Simulation summary

With PET-OMAD-S (machine-learned potential), we obtain for triclinic In3Zr4Hf2Mg3 [#2] a bulk modulus of 82 GPa.

With PBEsol, we obtain for Ru2GaP [P4/mmm] a bulk modulus of 251 GPa.

With PBEsol, we obtain for monoclinic CaAsPN4 [#9] a bulk modulus of 82 GPa.

With LDA, we obtain for monoclinic AgSb3S6 [#12] a bulk modulus of 54 GPa.

Calculations on cubic AlNiMoNb [#216] with PET-OMat-S (machine-learned potential) yield a bulk modulus of 175 GPa.

Calculations on tetragonal AlCoTi [#107] with EAM (force field) (remark: doubtful: it relaxed to a cell whose proportions differ from the given one's by over 8%) yield a bulk modulus of 105 GPa.

Calculations on tetragonal AlAsO4 [#82] (in the AlPO4 lattice) with r2SCAN yield a bulk modulus of 30 GPa. In experiments on unstrained AlAsO4 (low-quartz type, P3121), the bulk modulus is 36 GPa (single crystal, single-crystal X-ray diffraction in diamond-anvil cell).

Calculations on trigonal Cd2Cu2Ba3As4 [#164] with HSE06 yield a bulk modulus of 51 GPa.

With PET-MAD-S 1.6 (machine-learned potential), we obtain for trigonal GaB2As2Sb [#156] a bulk modulus of 96 GPa.

With HSE03, we obtain for SrCa2Zr3N6 [C2/m] a bulk modulus of 172 GPa.

With PBEsol, we obtain for tetragonal Al3Cu3NbTa [#99] a bulk modulus of 147 GPa.

With SevenNet-l3i5 (machine-learned potential), we obtain for Li2SnGeSe4 [Cm] (remark: doubtful: the cell is unstable against strain in DFT) a bulk modulus of 20 GPa.

With HSE06, we obtain for cubic AlCu2Pd [#216] a bulk modulus of 145 GPa.

With PET-OMAD-S (machine-learned potential), we obtain for tetragonal Al4IrCaSi2 [#123] a bulk modulus of 90 GPa.

With PET-OMat-S (machine-learned potential), we obtain for tetragonal Ru2VZr [#123] a bulk modulus of 197 GPa.

With PBEsol, we obtain for tetragonal CuLaBaO4 [#107] a bulk modulus of 135 GPa.

Calculations on monoclinic Hg3CdSe2STe [#8] with Stillinger-Weber (force field) yield a bulk modulus of 52 GPa.

With SevenNet-l3i5 (machine-learned potential), we obtain for rhombohedral In3ScSe6 [#146] a bulk modulus of 55 GPa.

Calculations on trigonal ZnHg5S2Te4 [#156] with Stillinger-Weber (force field) yield a bulk modulus of 50 GPa.

Calculations on In4GaN5 [R-3m] with HSE06 yield a bulk modulus of 200 GPa.

With B3LYP, we obtain for tetragonal SnZnAgNaS4 [#82] a bulk modulus of 43 GPa.

Calculations on Ta5VC6 [P-3m1] with PBEsol yield a bulk modulus of 337 GPa.

With PET-MAD-S 1.6 (machine-learned potential), we obtain for orthorhombic Ti2HfSc6Mg3 [#65] a bulk modulus of 55 GPa.

With rVV10, we obtain for rhombohedral BaGe2I6 [#166] a bulk modulus of 17 GPa.

With r2SCAN, we obtain for tetragonal CdLa2O2 [#139] a bulk modulus of 57 GPa.

Calculations on monoclinic Cu5Ge [#12] with PET-OMat-S (machine-learned potential) yield a bulk modulus of 119 GPa.

Calculations on monoclinic GeSi3O8 [#12] with PBEsol yield a bulk modulus of 277 GPa.

Calculations on cubic W5Ta3 [#229] with PBEsol yield a bulk modulus of 281 GPa.

With Stillinger-Weber (force field), we obtain for orthorhombic CdHg3Se2Te2 [#25] a bulk modulus of 47 GPa.

Calculations on tetragonal Ni2NbSi2 [#127] with PBEsol yield a bulk modulus of 208 GPa.

With LDA, we obtain for cubic SrHe2TiF6 [#225] a bulk modulus of 62 GPa.

With Stillinger-Weber (force field), we obtain for monoclinic Zn2Hg2Se3Te [#8] a bulk modulus of 59 GPa.